TiSe2 in P42/nmc was studied in vdW-DF-cx+U (remark: doubtful: the gap is so narrow that the bands may be crossed or inverted), where its calculated smallest direct gap equals 0.192 eV. Experiment gives TiSe2 (P-3c1) a band gap of 0.15 eV (film, 1 layer, 10 K, ARPES). Within PBE, TiN (on the lattice of HfN) is found to have a density of states within about 0.2 eV of the Fermi level of 0.574 states/eV per atom and a mean Fermi velocity of 5.540 10⁵ m/s. C16 NiZr₂ (+1% biaxial strain in the (001) plane) was studied in PET-OMAD-S (machine-learned potential), where its energy relative to the unstrained cell equals 1.954 meV/atom and its mean in-plane stress, positive in tension equals 1.767 GPa. HfSiC₂ in R3m was studied in TPSS (remark: doubtful), where its hole mass (harmonic mean over directions) equals 1.121 m_e. Within PBEsol, ScAl2N3 in P3m1 is found to have a density of 3.333 g/cm³, a mean distance to the nearest neighbour of 1.925 Å, a lattice constant a of 3.193 Å, a lattice constant c of 7.953 Å and a mean distance from the Al site to its 4 nearest neighbours of 1.929 Å. Within r2SCAN, HfSnSi2O8 in P2 (+2% biaxial strain in the (010) plane) is found to have a volume of 11.1 Å³ per atom. Within LAK, WNb₃Si₂ in C2 is found to have a density of states within about 0.4 eV of the Fermi level of 0.627 states/eV per atom. Within PET-OMAD-S (machine-learned potential), ZrAl₂PbO₆ in P4/mmm (at 8 GPa) is found to have a volume of 9.8 Å³ per atom. Within HSE06, Ti₂LuNaO₆ in Amm2 (at 5 GPa) is found to have a calculated smallest direct gap of 4.467 eV. Heusler MnNi2Ge in Fm-3m was studied in r2SCAN, where its magnetic moment equals 1.06 μB per atom. Within PET-OMAD-S (machine-learned potential), NaPF₆ in Fm3̄m is found to have a bulk modulus of 22 GPa. Cs2CdS2O6 in R-3m was studied in MACE-MPA-0+D3(BJ) (machine-learned potential), where its formation energy equals -1.74 eV per atom.